First-principles data

SCAN predicts that chalcopyrite copper aluminum disulfide in I-42d, #122 has a lattice constant a of 5.279 Å and a lattice constant c of 10.470 Å. When it is measured, a = 5.323 Å. revPBE gives Sr3Cu2Sc2O5S2 in I4/mmm a formation energy of -2.3 eV per atom. r2SCANh gives Ba3Ho2P4S16 in Pbcn (remark: 4f levels left out) a theoretical least direct gap of 3.41 eV. r2SCAN0 gives tetragonal scheelite bismuth vanadate a formation energy of -2.1 eV per atom.